According to HSE, neutral antisite Pb on the Cd sublattice (PbCd) (next to 6 Te) in Pb₆Cd₂SeTe₇ [#6] (32-site supercell) has a computed widest gap near the Fermi level of 1.004 eV and a computed gap between filled and empty levels of 1.004 eV.

At the HSE level, Rb₂KTlBr₄ [#10] shows a computed widest gap near the Fermi level of 4.723 eV and a computed gap between filled and empty levels of 4.723 eV.

At the SCAN+rVV10 level, the neutral N self-interstitial (Nᵢ) in Sc₅InN₆ [#47] (48-site supercell) shows a computed widest gap near the Fermi level of 0.552 eV and a computed gap between filled and empty levels of 0.552 eV.

According to HISS, a sheet of Ag2HfCl6 has a computed widest gap near the Fermi level of 4.855 eV and a computed gap between filled and empty levels of 4.855 eV.

At the HSE level, a neutral vacant Te site (VTe) (site 3 of 5) in Ge₈SSe₂Te₅ [#1] (48-site supercell) shows a computed widest gap near the Fermi level of 0.299 eV and a computed gap between filled and empty levels of 0.299 eV.

Experimentally, undoped ZnTiO3 (R-3) has a band gap of 3.1 eV. At the HSE level, a neutral vacant O site (VO) (2-fold site) in ZnTiO₃ [#2] (30-site supercell) shows a computed widest gap near the Fermi level of 3.306 eV and a computed gap between filled and empty levels of 3.306 eV.

In experiments on undoped ZnGa2Se4 (I-4), the band gap is 2.47 eV (powder, 295 K, diffuse reflectance). At the HSE level, Cd incorporated on the Zn sublattice (CdZn) in defect chalcopyrite ZnGa₂Se₄ [#82] (substituted fraction x = 1/5) shows a computed widest gap near the Fermi level of 2.460 eV and a computed gap between filled and empty levels of 2.460 eV.

At the DD-PBE0 level, a neutral Te interstitial in Mo4S7Te [Cm] (24-atom cell) (remark: doubtful: the cells may differ in a second way, such as a distortion that only some of them made, so their differences needn't come from the stated change) shows a computed widest gap near the Fermi level of 0.260 eV and a computed gap between filled and empty levels of 0.260 eV.

According to BEEF-vdW, an isolated sheet of NbMo₂Se₆ has a computed widest gap near the Fermi level of 0.979 eV and a computed gap between filled and empty levels of 0.043 eV.

According to HLE16, SbAsTe₃ [#12] has a computed widest gap near the Fermi level of 0.598 eV and a computed gap between filled and empty levels of 0.598 eV.

At the DFT-LDA level, a neutral vacant Pb site (VPb) in La₂PbSnO₆ [#146] (40-site supercell) shows a computed widest gap near the Fermi level of 1.443 eV and a computed gap between filled and empty levels of 1.012 eV.

At the mBEEF level, ordered Mg₀.₅Cd₀.₅S [#156] shows a computed widest gap near the Fermi level of 2.631 eV and a computed gap between filled and empty levels of 2.631 eV.

At the SOGGA level, Ba₂Se₃ [#109] shows a computed widest gap near the Fermi level of 0.689 eV and a computed gap between filled and empty levels of 0.689 eV.

At the HSE level, a neutral Zn vacancy (site 2 of 2) in Mg2CdZnS4 [P3m1] (48-atom cell) shows a computed widest gap near the Fermi level of 2.592 eV, a computed gap between filled and empty levels of 0.032 eV, a net spin moment of the cell of 2 μB and a largest spin moment on one atom of 0.361 μB.

At the HISS+SOC level, a sheet of In2Ga2Se3Te shows a computed widest gap near the Fermi level of 2.357 eV and a computed gap between filled and empty levels of 2.357 eV.

According to GGA-PBEsol, neutral antisite Si on the Sn sublattice (SiSn) in GeSi₄C₄Sn [#82] (40-site supercell) has a computed widest gap near the Fermi level of 0.913 eV and a computed gap between filled and empty levels of 0.913 eV.

At the HSE level, Se incorporated on the S sublattice (SeS) in KNa₂PO₃S [#8] (substituted fraction x = 1/4) shows a computed widest gap near the Fermi level of 5.049 eV and a computed gap between filled and empty levels of 5.049 eV.

In the lab, CaMoO4 (I41/a) shows a band gap of 3.87 eV (powder, optical band gap). At the HSE level, scheelite-type CaMoO₄ shows a computed widest gap near the Fermi level of 4.851 eV and a computed gap between filled and empty levels of 4.851 eV.

As measured, Ba3V2O8 (R-3m) has a band gap of 3.57 eV (powder, UV-vis diffuse reflectance). According to HISS, Ba₃V₂O₈ [#166] has a computed widest gap near the Fermi level of 6.338 eV and a computed gap between filled and empty levels of 6.338 eV.

Experimentally, Ag2SnSe3 (phase not stated) has a band gap of 0.81 eV (293 K, photoelectric measurements). At the HSE level, Ag₂SnSe₃ [#43] shows a computed widest gap near the Fermi level of 0.382 eV and a computed gap between filled and empty levels of 0.290 eV.

At the HISS level, In₆GaP₄As₃ [#8] shows a computed widest gap near the Fermi level of 1.103 eV and a computed gap between filled and empty levels of 1.103 eV.

At the GGA-PBEsol level, a neutral Se interstitial in Zn6SSe2Te3 [Pm] (24-atom cell) shows a computed widest gap near the Fermi level of 1.024 eV and a computed gap between filled and empty levels of 1.024 eV.

At the RS-DDH level, ZnInGaSe₃Te [#1] shows a computed widest gap near the Fermi level of 1.969 eV and a computed gap between filled and empty levels of 1.969 eV.

According to HSE, Al incorporated on the Cd sublattice (AlCd) in BeCdSi₂As₄ [#82] (substituted fraction x = 1/4) has a computed widest gap near the Fermi level of 1.523 eV and a computed gap between filled and empty levels of 0.000 eV.